alpha-GeTe in R3m, at 2 GPa; DFT (PBEsol); computed Eg: 0.20 eV; vs measured: GeTe (distorted rock salt, R3m) at ambient pressure: band gap 0.6 eV
MoWGe in P3m1; DFT (PBEsol) (remark: doubtful); mean density of states in a window of roughly ±0.2 eV centred on EF: 0.722 states/eV per atom
GaP, at 2 GPa; PET-MAD-S 1.6 (machine-learned potential); atomic volume: 19.7 Å^3/atom; vs measured: GaP (F-43m) at ambient pressure: volume 20.24 Å³/atom (diffraction)
TiWGe4 in P4/mmm; DFT (PBEsol); ρ0 × λ (∥ c): 21.70 10⁻¹⁶ Ω m²
ScCu2Si2 in I4/mmm; DFT (PBEsol); density ρ: 5.305 g/cm3; average nearest-neighbour interatomic distance: 2.421 angstrom; lattice parameter a: 3.777 angstrom; lattice parameter c: 10.01 angstrom; mean distance d_avg of the 16 nearest atoms from the Sc site: 3.019 angstrom
Al2CuIr in P4/mmm; DFT (PBEsol); ρλ figure of merit for basal-plane transport: 16.91 10⁻¹⁶ Ω m²; ρ0 × λ (∥ c): 8.506 10⁻¹⁶ Ω m²; Hill-averaged Poisson ratio: 0.303; speed of sound (longitudinal, polycrystalline): 5.436 km s⁻¹; isotropic aggregate VS: 2.890 km s⁻¹; Debye characteristic temperature from elastic data: 407.6 K
Be in P63/mmc, +0.75% biaxial strain in the (10-10) plane; DFT (PBEsol); resistivity ρ at 300 K: 3.7 micro-ohm cm; vs measured: unstrained Be (P63/mmc): resistivity 4 μΩ cm (298 K, conductivity)
MgNaAs in P4/nmm; DFT (PBEsol); electron effective mass: 0.11 m_0